[DFT (r2SCAN)] vanadium diarsenide in #12: highest Γ-point phonon frequency without LO–TO splitting = 343 cm-1, wavenumber of the softest optical phonon = 133 cm-1, phonon ω_rms = 217 cm-1
[DFT (r2SCAN)] TiNbB4 in Immm: highest Γ-point phonon frequency without LO–TO splitting = 867 cm-1, wavenumber of the softest optical phonon = 250 cm-1, phonon ω_rms = 552 cm-1
[DFT (r2SCAN)] LaNiCdH2 in P63/mmc: highest Γ-point phonon frequency without LO–TO splitting = 1627 cm-1, wavenumber of the softest optical phonon = 67 cm-1, frequency of H vibrating in phase with its periodic images = 1016 cm-1
[DFT (r2SCAN)] zinc bisulfate in #14: highest Γ-point phonon frequency without LO–TO splitting = 3257 cm-1, dominant Raman peak position (700–1400 cm⁻¹ window) = 1068 cm-1, Raman scattering efficiency of the strongest peak in the 700–1400 cm⁻¹ range = 71.9 10⁻⁹ per cm and steradian, total Raman efficiency S_tot in the 700–1400 cm⁻¹ window without LO lines = 143.0 10⁻⁹ per cm and steradian, area of the dominant Raman band in the 700–1400 cm⁻¹ window normalised to the whole-spectrum area = 24 %
[r2SCAN+rVV10] lithium aluminum iodide in #82: highest Γ-point phonon frequency without LO–TO splitting = 337 cm-1, dominant Raman peak position (120–400 cm⁻¹ window) = 144 cm-1, Raman scattering efficiency of the strongest peak in the 120–400 cm⁻¹ range = 384.4 10⁻⁹ per cm and steradian, total Raman efficiency S_tot in the 120–400 cm⁻¹ window without LO lines = 395.0 10⁻⁹ per cm and steradian, area of the dominant Raman band in the 120–400 cm⁻¹ window normalised to the whole-spectrum area = 39 %
[r2SCAN+rVV10] KPO2Br2 in C2/c: highest Γ-point phonon frequency without LO–TO splitting = 1307 cm-1, dominant Raman peak position (120–400 cm⁻¹ window) = 299 cm-1, Raman scattering efficiency of the strongest peak in the 120–400 cm⁻¹ range = 116.9 10⁻⁹ per cm and steradian, total Raman efficiency S_tot in the 120–400 cm⁻¹ window without LO lines = 279.1 10⁻⁹ per cm and steradian, area of the dominant Raman band in the 120–400 cm⁻¹ window normalised to the whole-spectrum area = 26 %
[DFT (r2SCAN)] Ra2GaPN4 in I-4: highest Γ-point phonon frequency without LO–TO splitting = 910 cm-1, wavenumber of the most intense infrared absorption band = 836 cm-1, relative contribution of the strongest band to the total infrared intensity = 36 %, IR intensity of the strongest mode = 3744 km/mol per formula unit, volume-normalised total infrared band strength = 82.63 km/mol per Å³
[r2SCAN+rVV10] Li3YBr6 in C2/m: highest Γ-point phonon frequency without LO–TO splitting = 304 cm-1, dominant Raman peak position (120–400 cm⁻¹ window) = 175 cm-1, Raman scattering efficiency of the strongest peak in the 120–400 cm⁻¹ range = 74.9 10⁻⁹ per cm and steradian, total Raman efficiency S_tot in the 120–400 cm⁻¹ window without LO lines = 99.0 10⁻⁹ per cm and steradian, area of the dominant Raman band in the 120–400 cm⁻¹ window normalised to the whole-spectrum area = 30 %
[DFT (r2SCAN)] K2PbBe2F8 in #166: highest Γ-point phonon frequency without LO–TO splitting = 857 cm-1
[r2SCAN+rVV10] ScTaO2F4 in #38: highest Γ-point phonon frequency without LO–TO splitting = 637 cm-1, dominant Raman peak position (120–400 cm⁻¹ window) = 252 cm-1, Raman scattering efficiency of the strongest peak in the 120–400 cm⁻¹ range = 578.0 10⁻⁹ per cm and steradian, total Raman efficiency S_tot in the 120–400 cm⁻¹ window without LO lines = 1858.6 10⁻⁹ per cm and steradian, area of the dominant Raman band in the 120–400 cm⁻¹ window normalised to the whole-spectrum area = 19 %
[r2SCAN+rVV10] Bi2Br3Cl3 in #149: highest Γ-point phonon frequency without LO–TO splitting = 245 cm-1, Raman scattering efficiency of the strongest peak in the 120–400 cm⁻¹ range = 492.5 10⁻⁹ per cm and steradian, total Raman efficiency S_tot in the 120–400 cm⁻¹ window without LO lines = 1369.6 10⁻⁹ per cm and steradian, area of the dominant Raman band in the 120–400 cm⁻¹ window normalised to the whole-spectrum area = 24 %
[DFT (r2SCAN)] LaNiSbH2 in #194: highest Γ-point phonon frequency without LO–TO splitting = 1453 cm-1, wavenumber of the softest optical phonon = 90 cm-1, frequency of H vibrating in phase with its periodic images = 1007 cm-1
[r2SCAN+rVV10] antifluorite Li2Te in Fm-3m: highest Γ-point phonon frequency without LO–TO splitting = 307 cm-1, dominant Raman peak position (120–400 cm⁻¹ window) = 307 cm-1, Raman scattering efficiency of the strongest peak in the 120–400 cm⁻¹ range = 53.3 10⁻⁹ per cm and steradian, total Raman efficiency S_tot in the 120–400 cm⁻¹ window without LO lines = 53.3 10⁻⁹ per cm and steradian, area of the dominant Raman band in the 120–400 cm⁻¹ window normalised to the whole-spectrum area = 100 %
[r2SCAN+rVV10] Tl2SnBr2F4 in #12: highest Γ-point phonon frequency without LO–TO splitting = 519 cm-1, dominant Raman peak position (120–400 cm⁻¹ window) = 175 cm-1, Raman scattering efficiency of the strongest peak in the 120–400 cm⁻¹ range = 137.8 10⁻⁹ per cm and steradian, total Raman efficiency S_tot in the 120–400 cm⁻¹ window without LO lines = 245.2 10⁻⁹ per cm and steradian, area of the dominant Raman band in the 120–400 cm⁻¹ window normalised to the whole-spectrum area = 26 %
[DFT (r2SCAN)] BaMg4 in #139: highest Γ-point phonon frequency without LO–TO splitting = 219 cm-1, wavenumber of the softest optical phonon = 83 cm-1, frequency of Ba vibrating in phase with its periodic images = 64 cm-1
[DFT (r2SCAN)] LiCo2Ge in #225: highest Γ-point phonon frequency without LO–TO splitting = 506 cm-1, wavenumber of the softest optical phonon = 242 cm-1, phonon ω_rms = 310 cm-1
[DFT (r2SCAN)] copper diphosphide in #205: highest Γ-point phonon frequency without LO–TO splitting = 431 cm-1, wavenumber of the softest optical phonon = 113 cm-1, phonon ω_rms = 257 cm-1 [lab value: CuP2 (monoclinic, P21/c): highest zone-centre phonon 496 cm⁻¹ (film, 300 K, Raman)]
[DFT (r2SCAN)] ScRh3B2 in #8: highest Γ-point phonon frequency without LO–TO splitting = 711 cm-1, wavenumber of the softest optical phonon = 40 cm-1, frequency of Sc vibrating in phase with its periodic images = 166 cm-1
[DFT (r2SCAN)] LiNbF6 in R-3: highest Γ-point phonon frequency without LO–TO splitting = 686 cm-1, ν (strongest Raman line) = 686 cm-1, dS/dΩ of the strongest Raman line with ω > 50 cm⁻¹ = 69.7 10⁻⁹ per cm and steradian, combined scattering efficiency of all Raman peaks above 50 cm⁻¹ (longitudinal optical phonons omitted) = 152.6 10⁻⁹ per cm and steradian, Raman peak area ratio A_strongest/A_total for non-LO modes above 50 cm⁻¹ = 46 %
[DFT (r2SCAN)] HgV2O6 in C2/m: highest Γ-point phonon frequency without LO–TO splitting = 978 cm-1, Raman scattering efficiency of the strongest peak in the 120–400 cm⁻¹ range = 929.8 10⁻⁹ per cm and steradian, total Raman efficiency S_tot in the 120–400 cm⁻¹ window without LO lines = 2262.5 10⁻⁹ per cm and steradian, area fraction of the most intense Raman band in the 120–400 cm⁻¹ range among all bands above 50 cm⁻¹ (excluding longitudinal modes) = 17 %
[r2SCAN+rVV10] LiAs2O3I in P321: highest Γ-point phonon frequency without LO–TO splitting = 736 cm-1, dominant Raman peak position (120–400 cm⁻¹ window) = 262 cm-1, Raman scattering efficiency of the strongest peak in the 120–400 cm⁻¹ range = 2366.9 10⁻⁹ per cm and steradian, total Raman efficiency S_tot in the 120–400 cm⁻¹ window without LO lines = 3342.9 10⁻⁹ per cm and steradian, area of the dominant Raman band in the 120–400 cm⁻¹ window normalised to the whole-spectrum area = 52 %
[DFT (r2SCAN)] BaHI in P4/nmm: highest Γ-point phonon frequency without LO–TO splitting = 811 cm-1, wavenumber of the most intense infrared absorption band = 666 cm-1, relative contribution of the strongest band to the total infrared intensity = 69 %, IR intensity of the strongest mode = 2726 km/mol per formula unit, volume-normalised total infrared band strength = 44.93 km/mol per Å³
[r2SCAN+rVV10] thallium(I) perrhenate in #88: highest Γ-point phonon frequency without LO–TO splitting = 985 cm-1, dominant Raman peak position (700–1400 cm⁻¹ window) = 983 cm-1, Raman scattering efficiency of the strongest peak in the 700–1400 cm⁻¹ range = 1056.7 10⁻⁹ per cm and steradian, total Raman efficiency S_tot in the 700–1400 cm⁻¹ window without LO lines = 1271.7 10⁻⁹ per cm and steradian, area of the dominant Raman band in the 700–1400 cm⁻¹ window normalised to the whole-spectrum area = 55 %
[r2SCAN+rVV10] ScSnCl4F in #5: highest Γ-point phonon frequency without LO–TO splitting = 457 cm-1, dominant Raman peak position (120–400 cm⁻¹ window) = 286 cm-1, Raman scattering efficiency of the strongest peak in the 120–400 cm⁻¹ range = 140.0 10⁻⁹ per cm and steradian, total Raman efficiency S_tot in the 120–400 cm⁻¹ window without LO lines = 382.4 10⁻⁹ per cm and steradian, area of the dominant Raman band in the 120–400 cm⁻¹ window normalised to the whole-spectrum area = 18 %
[DFT (r2SCAN)] Pd3InH in #221: highest Γ-point phonon frequency without LO–TO splitting = 433 cm-1, wavenumber of the softest optical phonon = 120 cm-1, ν(H) with the other atoms fixed = 431 cm-1
[DFT (r2SCAN)] CaY4As4 in #139: highest Γ-point phonon frequency without LO–TO splitting = 237 cm-1, wavenumber of the softest optical phonon = 48 cm-1, frequency of Ca vibrating in phase with its periodic images = 133 cm-1
[DFT (r2SCAN)] YRh3B2 in #191: highest Γ-point phonon frequency without LO–TO splitting = 588 cm-1, wavenumber of the softest optical phonon = 97 cm-1, frequency of Y vibrating in phase with its periodic images = 116 cm-1
[DFT (r2SCAN)] CaCN2 in R-3m: highest Γ-point phonon frequency without LO–TO splitting = 2070 cm-1, dominant Raman peak position (120–400 cm⁻¹ window) = 249 cm-1, Raman scattering efficiency of the strongest peak in the 120–400 cm⁻¹ range = 441.3 10⁻⁹ per cm and steradian, total Raman efficiency S_tot in the 120–400 cm⁻¹ window without LO lines = 441.3 10⁻⁹ per cm and steradian, area of the dominant Raman band in the 120–400 cm⁻¹ window normalised to the whole-spectrum area = 77 % [lab value: highest zone-centre phonon 2031 cm⁻¹ (powder, IR absorption)]
[DFT (r2SCAN)] ε-Ti2N in P42/mnm: highest Γ-point phonon frequency without LO–TO splitting = 643 cm-1, wavenumber of the softest optical phonon = 81 cm-1, phonon ω_rms = 393 cm-1
[r2SCAN+rVV10] brannerite cadmium metavanadate: highest Γ-point phonon frequency without LO–TO splitting = 913 cm-1, dominant Raman peak position (700–1400 cm⁻¹ window) = 913 cm-1, Raman scattering efficiency of the strongest peak in the 700–1400 cm⁻¹ range = 2214.0 10⁻⁹ per cm and steradian, total Raman efficiency S_tot in the 700–1400 cm⁻¹ window without LO lines = 2500.1 10⁻⁹ per cm and steradian, area of the dominant Raman band in the 700–1400 cm⁻¹ window normalised to the whole-spectrum area = 28 %
[r2SCAN+rVV10] lead dihydroxide in #43: highest Γ-point phonon frequency without LO–TO splitting = 3550 cm-1, dominant Raman peak position (120–400 cm⁻¹ window) = 165 cm-1, Raman scattering efficiency of the strongest peak in the 120–400 cm⁻¹ range = 96.8 10⁻⁹ per cm and steradian, total Raman efficiency S_tot in the 120–400 cm⁻¹ window without LO lines = 291.0 10⁻⁹ per cm and steradian, area of the dominant Raman band in the 120–400 cm⁻¹ window normalised to the whole-spectrum area = 12 %
[DFT (r2SCAN)] RbAu5P2 in I4/mmm: highest Γ-point phonon frequency without LO–TO splitting = 423 cm-1, wavenumber of the softest optical phonon = -24 cm-1